| crystal | symmetry | system | method | remark | result | expt. |
|---|---|---|---|---|---|---|
| MgNi5Sn | P4/mmm | - | GGA-PBEsol | - | average volume per atom 13.2 A^3/atom | - |
| gamma-MnS | - | at 4.5 GPa | r²SCAN | not the ground state | maximum local spin moment 4.204 Bohr magnetons | MnS (wurtzite, P63mc) at ambient pressure: ordered moment 5 μB (for Mn) |
| Ti2Ru7 | Fmmm | on the lattice of Ti2Al7 | rMS-RPBEl | - | electronic DOS in a window of about ±0.2 eV centered on the Fermi energy 1.509 states/eV per atom | - |
| Pd6SbTe2 | I4mm | - | PET-OMat-S (machine-learned potential) | without LO-TO splitting | ω_max(Γ) 193 1/cm | - |
| Ca3CdNb2O9 | P-3m1 | - | r²SCAN | - | effective mass of electrons 0.78 m₀ | - |
| BaSrRu2O6 | Imm2 | +1.5% uniaxial strain along [001] | r²SCAN | - | net magnetic moment μ 0.40 μ_B/atom | - |
| C30H12O4 | P-1 | at 6 GPa | HSE06+D3 | - | calculated direct gap Eg,dir 1.809 eV; hole effective mass mh* harmonically averaged over directions 1.020 m₀ | C30H12O4 (P-1): optical gap 2.2 eV (film, UV-vis absorption onset) |
| HgCu5 | P-62m | - | HSE | - | calculated energy band gap 0.00 eV | - |
| CaLiGa3 | I-4m2 | on the lattice of CaZnGa3 | HSE | - | stiffness matrix element C33 92.94 GPa; stiffness matrix element C44 31.45 GPa; Poisson's ratio (Voigt–Reuss–Hill average) 0.234; longitudinal wave velocity of the polycrystalline aggregate 4.700 km s⁻¹; transverse sound velocity vt of the polycrystalline aggregate 2.771 km s⁻¹; θD from the mean sound velocity 339.2 K | - |
| double perovskite NaLa2TaO6 | - | -1.5% biaxial strain in the (001) plane | WC | - | calculated direct gap Eg,dir 4.176 eV | - |
| BaCo2Si | P6_3/mmc | -3.6% biaxial strain in the (0001) plane, other dimensions held | r²SCAN | doubtful | atomic orbital magnetic moment (most magnetic element) 0.046 Bohr magnetons; strain energy per atom 52.19 meV/atom; average in-plane normal stress (+ tensile, − compressive) -11.67 GPa | - |
| LuPd5Al2 | I4/mmm | on the lattice of NpPd5Al2 | optB86b-vdW | - | calculated energy band gap 0.00 eV | - |
| LaLiCdAs2 | P3m1 | - | r²SCAN | - | effective mass of electrons 0.55 m₀ | - |
| FePtNi14 | Amm2 | - | HSE | doubtful: it includes the strain energy of another functional's geometry | formation energy -0.18 eV atom⁻¹ | - |
| C9H6AuClN3PS3 | P-1 | at 6 GPa | HSE06+D3 | - | average volume per atom 11.2 A^3/atom | C9H6AuClN3PS3 (P-1) at ambient pressure: volume 14.03 Å³/atom (100 K, diffraction) |
| TaPt6Pb | Amm2 | +1% biaxial strain in the (100) plane | r²SCAN | - | electronic DOS in a window of about ±0.4 eV centered on the Fermi energy 0.495 states/eV per atom; strain energy per atom 2.180 meV/atom; average in-plane normal stress (+ tensile, − compressive) 2.079 GPa | - |
| SrCd6ZnAg3 | Amm2 | at 4 GPa | r²SCAN+D3(BJ)-ATM | - | electronic DOS in a window of about ±0.4 eV centered on the Fermi energy 0.367 states/eV per atom | - |
| MgScRhPt | F-43m | - | vdW-DF-C09 | - | formation energy -0.97 eV atom⁻¹ | - |
| TiRuSi | Pnma | -4.5% biaxial strain in the (001) plane | GGA-PBEsol | - | average volume per atom 13.6 A^3/atom | unstrained TiRuSi (Ima2): volume 14.16 Å³/atom (diffraction) |
| La2Cu2O5 | Pbam | -1.2% biaxial strain in the (001) plane | HSE12s+SOC | - | electronic DOS in a window of about ±0.4 eV centered on the Fermi energy 0.186 states/eV per atom | - |
| ZrTaNbReS8 | Cm | - | r²SCAN+D3(BJ) | - | mass density 5.734 g/cc; average nearest-neighbor distance 2.447 Å; cell length a 25.19 Å; unit cell dimension b 3.314 Å; c lattice constant 5.750 Å; β (conventional cell) 102.9 degrees | - |
| InSeCl7 | P1 | at 4 GPa | r²SCAN0 | - | calculated energy band gap 5.00 eV | - |
| Au8Zn2Ga | C2/m | - | HISS | - | average volume per atom 16.7 A^3/atom | - |
| Ag6AsPO8 | R3 | - | GGA-PBEsol | - | average volume per atom 13.8 A^3/atom | - |
| ordered Sr0.25Ca0.75Cu | P3m1 | +2% uniaxial strain along [1-100] | HSEsol | - | calculated energy band gap 0.00 eV | - |
| pyrite-type PtO2 | - | - | MS2 | doubtful: so small a gap may close between the k-points | lowest photon energy hν with α ≥ 10 μm⁻¹ 1.761 eV; optical reflectance for 589 nm light 32.22 %; refractive index n (λ = 589 nm) 3.483; extinction coefficient at 589 nm 0.676; refractive index n (λ = 193 nm) 1.518; extinction coefficient at 193 nm 2.286 | - |
| GeCl3 | R-3 | - | HSE06+D3 | - | average volume per atom 33.0 A^3/atom | - |
| KAuCdSe2 | P2/c | - | r²SCAN | - | calculated direct gap Eg,dir 2.497 eV | - |
| LuIrSi3 | I4mm | - | PET-OMat-S (machine-learned potential) | without LO-TO splitting | ω_max(Γ) 429 1/cm | - |
| WAlSe4 | Pmmm | - | GGA-PBEsol | - | formation energy -0.29 eV atom⁻¹ | - |
| V2MoO8 | Cmm2 | +2% biaxial strain in the (010) plane, other dimensions held | HSE | - | calculated energy band gap 2.13 eV | - |
| MgRh6Pd | C2/m | - | GGA-PBEsol | - | formation energy -0.07 eV atom⁻¹ | - |